compound	space group	system	functional	net magnetic moment [μB per atom]	expt.
chromium ditelluride (CrTe2)	C2/m	↑↑↓	mBEEF	0.29	CrTe2 (P-3m1): saturation moment per atom = 0.5667 μB